First-principles data

r2SCAN predicts that Fe1 K1 P1 in P4/nmm has a largest atomic moment of 2.63 μB and a lead of parallel spins over the best other order of -241 meV per magnetic atom.
PBE predicts that Cr1 F6 Li1 Pd1 in P-31c has a largest atomic moment of 2.18 μB, a magnetisation of 0.11 T and a lead of parallel spins over the best other order of -130 meV per magnetic atom.
r2SCAN gives MnFe2Ni4Sb4 in P-42m a largest atomic moment of 3.82 μB, a magnetisation of 0.66 T, a size of the spin polarisation at Fermi level of 100 % and a lead of parallel spins over the best other order of 105.8 meV per magnetic atom.
r2SCAN+U predicts that O6 Tc1 Ti2 in P42/mnm has a largest atomic moment of 1.66 μB, a magnetisation of 0.00 T and a lead of parallel spins over the best other order of -18 meV per magnetic atom.
r2SCAN+U predicts that Cs3 Ni1 O4 in P-1 has a largest atomic moment of 0.74 μB.
r2SCAN gives Cs1 Fe1 O2 in I-42d a largest atomic moment of 3.48 μB, a magnetisation of 0.00 T and a lead of parallel spins over the best other order of -487.5 meV per magnetic atom. In the lab, Cs1 Fe1 O2 (Pbca) shows an ordered moment of 3.9 μB (for Fe, neutron powder diffraction).
PBE predicts that Mn2 Si1 in P-3m1 has a largest atomic moment of 2.38 μB, a magnetisation of 0.02 T, a size of the spin polarisation at Fermi level of 69 % and a lead of parallel spins over the best other order of -295 meV per magnetic atom.
r2SCAN predicts that TlCuCoS2 in Cc has a largest atomic moment of 2.09 μB, a magnetisation of 0.00 T and a lead of parallel spins over the best other order of -171 meV per magnetic atom.
r2SCAN gives Mg3 Mn1 N1 in Pm-3m a largest atomic moment of 4.29 μB, a magnetisation of 0.60 T, a size of the spin polarisation at Fermi level of 30 % and a lead of parallel spins over the best other order of 112 meV per magnetic atom.
r2SCAN+U predicts that LiNi2MnO4 in Cmce has a largest atomic moment of 3.41 μB, a magnetisation of 0.65 T and a lead of parallel spins over the best other order of -77 meV per magnetic atom.
r2SCAN gives Ba2 Co1 Cu2 O2 S2 in I4/mmm a largest atomic moment of 2.37 μB and a magnetisation of 0.00 T. In the lab, it shows an ordered moment of 4.45 μB (for Co, powder neutron diffraction).
r2SCAN+U gives F2 Mn1 O1 in P6/mmm a largest atomic moment of 2.86 μB, a magnetisation of 0.61 T, a size of the spin polarisation at Fermi level of 100 % and a lead of parallel spins over the best other order of 47 meV per magnetic atom.